DFT results

## WO3 (R-3c)
GGA-PBE results
lowest zone-center optical phonon frequency (negative if imaginary): -269.6 cm-1

## ThOs2Si2 (I4/mmm), +3% uniaxial strain along [001], other dimensions held
GGA-PBEsol results
lowest zone-center optical phonon frequency (negative if imaginary): 91.57 cm-1

## Ge₃Si₅ (No. 156), (0001) biaxial strain, ε = -0.5%
Tersoff (force field) results
lowest zone-center optical phonon frequency (negative if imaginary): 81.37 cm-1

## gray As (No. 166), +2.4% [1-100] uniaxial strain
PBE+D3(BJ) results
lowest zone-center optical phonon frequency (negative if imaginary): 145.0 cm-1

## YGa₃B₃ (No. 160)
MACE-MPA-0 (machine-learned potential) results
lowest zone-center optical phonon frequency (negative if imaginary): -67.81 cm-1

## beta-H₂CdO₂
LDA results
lowest zone-center optical phonon frequency (negative if imaginary): 264.5 cm-1

## WMoS2Se2 (P-6m2), +1% uniaxial strain along [1-100]
GFN1-xTB (tight binding) results
lowest zone-center optical phonon frequency (negative if imaginary): 19.97 cm-1

## hexagonal LiIO₃, +1% [0001] uniaxial strain
GGA-PBEsol results
lowest zone-center optical phonon frequency (negative if imaginary): 108.6 cm-1
orientationally averaged electronic relative permittivity εr,∞: 4.037
mean long-wavelength refractive index: 2.009
birefringence (ne − no): -0.129
experimental value: unstrained LiIO3 (P63): electronic permittivity 3.61 (in the basal plane, measured optical dielectric tensor); unstrained LiIO3 (hexagonal, P63): refractive index 1.883 (at 633 nm); unstrained LiIO3 (α, P63): size of the birefringence 0.15 (single crystal, approximate, no - ne)